Formula & Symmetry & System & Method & Remark & Result & experiment \\
\hline
HfZrS3Te & Cm & sheet, 1 layer & rVV10 & - & D(E) averaged from about 0.2 eV below to about 0.2 eV above EF 0.134 states/eV per atom & - \\
MnFePdSi & F-43m, cubic & Pt-for-Pd substitution, x_Pt = 25% & AM05 & - & D(E) averaged from about 0.4 eV below to about 0.4 eV above EF 0.503 states/eV per atom; degree of spin polarisation around EF 40.14 %; total spin magnetic moment of the cell 19.85 μ_B; largest atomic spin magnetic moment 3.108 μ_B & - \\
NbW3 & Cmmm, orthorhombic & - & PET-MAD-S 1.6 (machine-learned potential) & without LO-TO splitting & highest Γ-point phonon frequency 201 cm⁻¹ & - \\
ordered MgSe0.25Te0.75 (010) surface & Cm, monoclinic & 9.0-Å-thick slab & LDA & - & IP 6.09 eV & - \\
GaAlO3 & R-3 & (11-20) surface, 9.8 Å film & HSE06@PBE & - & IP 8.40 eV & - \\
Ni6AlBi & Pmm2, orthorhombic & - & PBEsol & - & average volume per atom 12.2 Å³/atom & - \\
ordered Sn0.5Si0.5O2 & Cmmm, orthorhombic & - & r2SCAN & - & a 6.254 Å; cell length b 6.427 Å; lattice constant c 2.950 Å & - \\
RhCoAs (010) surface & Pnma, orthorhombic & 7.6-Å-thick slab & PBE & - & surface energy per unit area 1.50 J m⁻² & - \\
InF3 & R-3c & (11-20) surface, 10.8 Å film & r2SCAN+D4 & doubtful: it includes the strain energy of another functional's geometry & surface energy per unit area 0.91 J m⁻² & - \\
NiPtGeSi & Pmn21 & (100) surface, 5.3 Å film & r2SCAN & - & work function φ 4.75 eV & - \\
Ag12Sn3Sb & Pmm2 & - & PBEsol & - & D(E) averaged from about 0.4 eV below to about 0.4 eV above EF 0.261 states/eV per atom & - \\
rock-salt TiN & Fm-3m & (001) surface, 8.4 Å film & PBE & doubtful: it includes the strain energy of another functional's geometry & surface energy per unit area 1.25 J m⁻² & - \\
GeSi2N4 & I-42d, tetragonal & neutral missing N atom, 28-atom supercell & PBEsol & - & total spin magnetic moment of the cell 0.997 μ_B; largest atomic spin magnetic moment 0.201 μ_B & - \\
MgCdS2 & P3m1 & P substituting for S (next to 1 Cd and 3 Mg), 1 in 18 & PBEsol & - & substitutional energy 3.32 eV & - \\
IrCo6 & C2/m, monoclinic & - & PBE & - & net spin moment 1.41 μB/atom & - \\
InTe & - & 2D form & r2SCAN & - & IP 5.65 eV & - \\
SnP & P-3m1, trigonal & Pb-for-Sn substitution, 1 of 18 replaced & r2SCAN & doubtful: it includes the strain energy of another functional's geometry & substitutional energy 0.04 eV & - \\
Bi2SSeTe & R3m & - & PBE+D3(BJ) & - & heat of formation -0.38 eV atom⁻¹ & - \\
SnSi2CGe2 (11-20) surface & P3m1, trigonal & 5.7-Å-thick slab & HSEsol & doubtful: the cell's symmetry or starting geometry may have kept it from a lower structure & work function φ 5.14 eV & - \\
WC-type NbN & - & neutral interstitial B atom, (0001) biaxial strain ε = -0.8%, 36-atom cell, N-rich limit & MACE-MPA-0 (machine-learned potential) & - & ΔEf 3.13 eV & - \\
Pd5TlAs & P4/mmm, tetragonal & neutral Tl-on-Pd antisite (12-fold site), 28-atom supercell & PBEsol & - & D(E) averaged from about 0.4 eV below to about 0.4 eV above EF 0.299 states/eV per atom & - \\
rock-salt CdSe & - & - & MACE-MPA-0 (machine-learned potential) & - & longitudinal sound speed in the polycrystalline material 3.701 km s⁻¹; speed of sound (shear waves, polycrystal) 1.978 km s⁻¹; elastic Debye temperature θD 229.1 K & CdSe (P63mc): longitudinal speed of sound = 3.68 km/s (polycrystal, 295 K, ultrasonic pulse-echo), transverse speed of sound = 1.54 km/s (300 K), Debye temperature = 181 K \\
ordered Ta0.5Nb0.5C & P4/mmm, tetragonal & N-for-C substitution (next to 4 Nb and 2 Ta), 1 of 16 replaced & PBEsol & - & D(E) averaged from about 0.4 eV below to about 0.4 eV above EF 0.326 states/eV per atom & - \\
ZB InP & - & Hg-for-In substitution, 1 of 16 replaced & WC & - & calculated largest gap near EF 0.396 eV; calculated E_LUMO − E_HOMO 0.000 eV & undoped InP (F-43m): band gap = 1.3 eV (300 K) \\
RbKTiCl6 & F-43m, cubic & Sn-for-Ti substitution, 1 of 4 replaced & WC & doubtful: it includes the strain energy of another functional's geometry & substitutional energy 3.50 eV & - \\
TiCuAl4 & Cmmm, orthorhombic & Fe-for-Cu substitution, 1 of 4 replaced & PBEsol & - & substitutional energy -0.80 eV & - \\
SnGeCSi5 & P1 & Al substituting for Ge, 1 in 4 & LDA & doubtful: it includes the strain energy of another functional's geometry & substitutional energy 0.14 eV & - \\
spinel ZnIn2O4 & Fd-3m, cubic & neutral missing Zn atom, 28-atom supercell & PBEsol & - & total spin magnetic moment of the cell 2 μ_B; largest atomic spin magnetic moment 0.350 μ_B & - \\
AlTaO4 (001) surface & C2/m, monoclinic & 12.3-Å-thick slab & SevenNet-0 (machine-learned potential) & - & surface energy per unit area 0.68 J m⁻² & - \\
LaY2LuO6 & P3m1, trigonal & Mg-for-Lu substitution, 1 of 4 replaced & vdW-DF & doubtful: it includes the strain energy of another functional's geometry & substitutional energy 4.44 eV & - \\
rhombohedral BiI3 & - & 2D form, 2-layer & LDA & - & IP 6.58 eV & BiI3 (R-3): ionisation energy = 6 eV (film, ultraviolet photoelectron spectroscopy) \\
ZrAlN2 & P-3m1, trigonal & C-for-N substitution, x_C = 12.5% & PBE & - & D(E) averaged from about 0.4 eV below to about 0.4 eV above EF 0.235 states/eV per atom & - \\